Computed values

With PET-OMat-S (machine-learned potential), we obtain for Si8C7Ge (Pm) (+2.25% uniaxial strain along [001], other dimensions held) an E(ε) − E(0) of 6.261 meV atom⁻¹ and a uniaxial stress (tension positive) of 7.546 GPa.

Calculations on tetragonal LaAgSb2 (P4/nmm, #129) with LDA (remark: doubtful) yield a DOS near EF (about ±0.2 eV) of 0.242 states/eV per atom.

With PBE, we obtain for rhombohedral B2NP (R3m, #160) (-1.5% biaxial strain parallel to (0001)) a minimum optical phonon frequency ω_min at the Γ point (imaginary modes negative) of 297.7 cm⁻¹.

With r2SCAN, we obtain for orthorhombic YScGaN3 (Imm2, #44) a direction-averaged hole mass mh (harmonic mean) of 0.497 m₀.

Calculations on cubic perovskite PbSnO3 (Pm-3m) with PBE yield a Hill shear modulus of 79.28 GPa, a Young's modulus E in the Hill approximation of 198.3 GPa, an elastic constant C11 of 238.7 GPa, an elastic constant C12 of 79.50 GPa and an elastic constant C44 of 79.06 GPa.

Calculations on rock-salt InN (Fm-3m) with vdW-DF-cx (remark: doubtful) yield a DOS near EF (about ±0.2 eV) of 0.022 states/eV per atom.

Calculations on hexagonal ordered InSe0.5S0.5 (P-6m2, #187) (-2% biaxial strain parallel to (0001)) with r²SCAN+D3(BJ) yield a mean atomic volume of 27.3 Å^3/atom.

Calculations on Li6O2ClBr (P4/mmm) (+3.6% uniaxial strain along [001], other dimensions held) with PBEsol+D3(BJ) yield an E(ε) − E(0) of 4.665 meV atom⁻¹ and a uniaxial stress (tension positive) of 3.400 GPa.

Calculations on rhombohedral LaAlO3 (R-3c, #167) with SevenNet-l3i5+D3(BJ) (machine-learned potential) yield a mean atomic volume of 10.9 Å^3/atom. As measured, it has a volume of 10.85 Å³/atom (diffraction).

Calculations on SbSI (Pnma) (+4.5% shear strain between [010] and [100]) with LDA (remark: doubtful: differences from other cells or methods may come from unequal k-meshes, smearings or other settings) yield a CBM effective mass of 0.29 m₀.

With PBE, we obtain for rhombohedral YbZnS2 (R-3m, #166) (under 6 GPa pressure) a CBM effective mass of 0.32 m₀.

Calculations on Ta2NS (Amm2) (+2.4% uniaxial strain along [010]) with PBE yield a DOS near EF (about ±0.4 eV) of 0.445 states/eV per atom.

Calculations on tetragonal PbHgSSe (P4/mmm, #123) with r2SCAN yield a mean atomic volume of 25.2 Å^3/atom.

Calculations on Ba2BiNbO6 (Amm2) with HSE06@PBE yield a calculated minimum direct band gap of 1.653 eV. As measured, Ba2BiNbO6 (double perovskite, R-3) has a smallest direct gap of 3.24 eV (film, UV-vis transmission and reflection).

Calculations on rhombohedral NaYAsBr (R3m, #160) (under 2 GPa pressure) with PBEsol0 yield a calculated minimum direct band gap of 3.387 eV.

With PBEsol, we obtain for tetragonal ordered Sc0.6In0.4N (I4/mmm, #139) (+0.75% biaxial strain parallel to (110)) an E(ε) − E(0) of 1.412 meV atom⁻¹ and an average in-plane normal stress (+ tensile, − compressive) of 2.729 GPa.

Calculations on 8H-ZnS (-1% biaxial strain parallel to (0001)) with LDA yield a direction-averaged hole mass mh (harmonic mean) of 0.423 m₀, an E(ε) − E(0) of 1.981 meV atom⁻¹ and an average in-plane normal stress (+ tensile, − compressive) of -1.713 GPa. Experimentally, unstrained ZnS (phase not stated) has a hole mass of 0.59 m_e.

With MACE-MPA-0 (machine-learned potential), we obtain for rhombohedral YAlO3 (R32, #155) an elastic constant C44 of 71.42 GPa, a Poisson's ratio (Voigt–Reuss–Hill average) of 0.366, a longitudinal acoustic velocity (polycrystalline average) of 7.195 km/s, a transverse acoustic velocity vT in polycrystalline form of 3.311 km/s and a Debye temperature ΘD from the average sound velocity of 489.9 K. Experiment gives YAlO3 (perovskite structure, Pnma) a longitudinal speed of sound of 8.12 km/s (polycrystal) and a transverse speed of sound of 4.57 km/s (polycrystal).

Calculations on Ta2O5 (Cmmm) (+2.25% biaxial strain in the (001) plane) with PBE (remark: without LO-TO splitting) yield a top zone-centre optical mode of 742 cm⁻¹.

With r²SCAN+rVV10, we obtain for tetragonal Lu2Pd2Sn (P4/mbm, #127) a heat of formation of -0.97 eV atom⁻¹.

With PBE, we obtain for trigonal CuInTe2 (P3m1, #156) a minimum optical phonon frequency ω_min at the Γ point (imaginary modes negative) of 28.02 cm⁻¹.

With PBEsol, we obtain for rhombohedral Al4C3 (R-3m, #166) a calculated minimum direct band gap of 1.926 eV.

With PBE, we obtain for CePbSc2O6 (R32) (remark: doubtful) a CBM effective mass of 7.30 m₀.

With PBE, we obtain for open-framework Si (Si24) a mean atomic volume of 22.0 Å^3/atom. Experimentally, Si (Fd-3m) has a volume of 20.02 Å³/atom (diffraction).